Simulation summary

Q: What does DFT (r2SCAN) give for hexagonal PaUHf (P63/mmc)?
A: The volume is 22.6 Å³/atom.

Task: estimate the DFT (r2SCAN) result for monoclinic Ba2Ag(PO4)2 (C2/m).
Answer: volume 16.7 Å³/atom

Task: estimate the DFT (r2SCAN) result for Ba2H3PO4(HPO3)2 (P1) (no spin).
Answer: volume 13.4 Å³/atom

Q: What does DFT (r2SCAN) give for orthorhombic CaC2 (Cmcm)?
A: The volume is 12.8 Å³/atom.
When CaC2 (P-1) is measured, the volume is 16.32 Å³/atom (diffraction).

Task: estimate the r²SCAN+U result for triclinic Cr5F12 (P-1).
Answer: volume 14.9 Å³/atom

Q: What does r²SCAN+rVV10 give for monoclinic TaO2F (P21/c)?
A: The volume is 12.3 Å³/atom.

Q: What does DFT (PBEsol) give for orthorhombic Tl3BrF2 (Cmcm)?
A: The volume is 28.0 Å³/atom.

Task: estimate the DFT (r2SCAN) result for monoclinic Sr2CaAs2 (P21/m).
Answer: volume 32.3 Å³/atom

Task: estimate the r²SCAN+rVV10 result for monoclinic H4POCl (Cm).
Answer: volume 13.4 Å³/atom

Q: What does PBE0 give for hexagonal Pb2CdF6 (P-62m)?
A: The volume is 14.2 Å³/atom.

Task: estimate the r²SCAN+U result for monoclinic PbV3O6(PO4) (P21/c).
Answer: volume 13.0 Å³/atom

Task: estimate the DFT (r2SCAN) result for KCu(CO3)F (Pmc21).
Answer: volume 12.8 Å³/atom
Experimentally, it has a volume of 12.87 Å³/atom (diffraction).

Task: estimate the DFT (r2SCAN) result for tetragonal MnNbO4 (I-4m2).
Answer: volume 12.2 Å³/atom

Q: What does DFT (r2SCAN) give for trigonal NaHS (P3112)?
A: The volume is 19.2 Å³/atom.

Task: estimate the r²SCAN+rVV10 result for CsPbCl3 (Imma).
Answer: volume 34.8 Å³/atom
Measurements on CsPbCl3 (Pm-3m) find a volume of 35.22 Å³/atom (diffraction).

Task: estimate the DFT (PBE) result for CsSrInTe3 (Cmcm).
Answer: volume 44.4 Å³/atom

Q: What does HSEsol give for hexagonal CsK2Zn3As3 (P-62m)?
A: The volume is 27.4 Å³/atom.

Q: What does r²SCAN+U+rVV10 give for MnScAlO4 (R3m)?
A: The volume is 11.1 Å³/atom.

Task: estimate the PBE0 result for CsTlF2 (Fd-3m).
Answer: volume 25.0 Å³/atom

Q: What does r²SCAN+rVV10 give for rhombohedral AgCu3S5 (R3m)?
A: The volume is 18.8 Å³/atom.

Task: estimate the DFT (r2SCAN) result for trigonal CaH(BH4) (P3m1).
Answer: volume 8.8 Å³/atom

Task: estimate the DFT (PBE) result for hexagonal LiPt (P-6m2).
Answer: volume 13.9 Å³/atom
In experiments on it, the volume is 13.62 Å³/atom (diffraction).

Task: estimate the r²SCAN+rVV10 result for LuHBr (R-3m).
Answer: volume 18.6 Å³/atom

Q: What does HSEsol give for monoclinic Rb2CuInBr6 (P21)?
A: The volume is 32.4 Å³/atom.